At the GGA-PBEsol level, paraelectric LiNbO₃ shows a density of 4.642 g/cm³, a mean distance to the nearest neighbour of 1.972 Å, a lattice constant a of 5.184 Å, a lattice constant c of 13.64 Å and a shortest distance from Nb to another atom of 1.979 Å. Experimentally, it has a = 5.138, c = 13.499 Å (diffraction). Experimentally, LiNbO3 (trigonal, R3c) has a density of 4.64 g/cm³ (X-ray density).

According to PBE+D3(BJ), W₄S₅Te₃ (Pm) has a density of 8.859 g/cm³, a mean distance to the nearest neighbour of 2.490 Å, a lattice constant a of 5.664 Å, a lattice constant b of 3.279 Å, a lattice constant c of 12.90 Å and a β of the conventional cell of 90.08 °.

At the GGA-PBE level, the barium titanium oxide BaTiO₃ (P6₃/mmc) shows a density of 5.109 g/cm³, a mean distance to the nearest neighbour of 2.172 Å, a lattice constant a of 5.859 Å, a lattice constant c of 5.099 Å and a mean distance from the O site to its 2 nearest neighbours of 1.982 Å. Experiment gives BaTiO3 (tetragonal, P4mm) a density of 6 g/cm³.

At the GGA-PBEsol level, In3GaP3Bi (Pmm2) shows a density of 5.615 g/cm³, a mean distance to the nearest neighbour of 2.518 Å, a lattice constant a of 4.180 Å, a lattice constant b of 8.494 Å, a lattice constant c of 5.964 Å and a mean distance from the Bi site to its 4 nearest neighbours of 2.825 Å.

At the GGA-PBE level, CdMgW2O8 (P2) shows a density of 7.161 g/cm³, a mean distance to the nearest neighbour of 1.911 Å, a lattice constant a of 4.906 Å, a lattice constant b of 5.892 Å, a lattice constant c of 5.073 Å and a β of the conventional cell of 91.15 °.

At the LDA level, OsRh3B8 (Amm2) shows a density of 9.124 g/cm³, a mean distance to the nearest neighbour of 1.901 Å, a lattice constant a of 4.612 Å, a lattice constant b of 5.794 Å, a lattice constant c of 7.975 Å and a mean distance from the Rh site to its 8 nearest neighbours of 2.186 Å.

At the GGA-PBE level, the indium aluminum oxide InAlO₃ (R3̄c) shows a density of 6.131 g/cm³, a mean distance to the nearest neighbour of 1.964 Å, a lattice constant a of 5.230 Å, a lattice constant c of 13.02 Å and a mean distance from the In site to its 12 nearest neighbours of 2.655 Å.

At the GGA-PBEsol level, AuAg₂Pd₂ intermetallic (Aea2) shows a density of 11.84 g/cm³, a mean distance to the nearest neighbour of 2.642 Å, a lattice constant a of 7.933 Å, a lattice constant b of 4.674 Å, a lattice constant c of 9.464 Å and a mean distance from the Pd site to its 10 nearest neighbours of 2.748 Å.

At the GGA-PBE level, Cd2Sb2O7 (Fd-3m) (-3% biaxial strain in the (001) plane) shows a density of 7.017 g/cm³, a mean distance to the nearest neighbour of 2.047 Å, a shortest distance from O to its first shell of neighbours of 1.961 Å, a longest distance from O to its first shell of neighbours of 2.236 Å and a strain normal to the (001) plane of 2.449 %.

According to GGA-PBEsol, Ca₃AsSb (Pm3̄m) has a density of 3.314 g/cm³, a mean distance to the nearest neighbour of 2.932 Å, a lattice constant a of 5.415 Å and a mean distance from the Sb site to its 12 nearest neighbours of 3.829 Å.

At the GGA-PBE level, YAl₂BN₄ (Pm) shows a density of 3.872 g/cm³, a mean distance to the nearest neighbour of 1.782 Å, a lattice constant a of 4.992 Å, a lattice constant b of 3.250 Å, a lattice constant c of 5.545 Å and a β of the conventional cell of 91.10 °.

At the GGA-PBEsol level, KBaZrNbO6 (F-43m) (+0.8% biaxial strain in the (001) plane) shows a density of 5.470 g/cm³, a mean distance to the nearest neighbour of 2.188 Å, a shortest distance from Ba to its first shell of neighbours of 2.899 Å, a longest distance from Ba to its first shell of neighbours of 2.916 Å and a strain normal to the (001) plane of -0.364 %.

According to GGA-PBE, the chromium tungsten boride CrWB₄ (P6̄m2) has a density of 9.020 g/cm³, a mean distance to the nearest neighbour of 1.900 Å, a lattice constant a of 2.972 Å, a lattice constant c of 13.43 Å and a mean distance from the Cr site to its 10 nearest neighbours of 2.215 Å.

At the GGA-PBE level, BeCd₂S₂Se (P3m1) shows a density of 4.518 g/cm³, a mean distance to the nearest neighbour of 2.354 Å, a lattice constant a of 4.006 Å, a lattice constant c of 9.968 Å and a mean distance from the Be site to its 4 nearest neighbours of 2.321 Å.

At the GGA-PBEsol level, rock-salt HfC (-1% biaxial strain in the (001) plane) shows a density of 13.17 g/cm³, a mean distance to the nearest neighbour of 2.279 Å, a shortest distance from C to its first shell of neighbours of 2.279 Å, a longest distance from C to its first shell of neighbours of 2.312 Å and a strain normal to the (001) plane of 0.412 %. In experiments on unstrained HfC (rocksalt, Fm-3m), the density is 12.3 g/cm³ (298 K).

According to GGA-PBE, Ba2GaSbO6 (P4/mmm) has a density of 6.786 g/cm³, a mean distance to the nearest neighbour of 2.166 Å, a lattice constant a of 4.058 Å, a lattice constant c of 8.352 Å and a mean distance from the Sb site to its 5 nearest neighbours of 2.008 Å.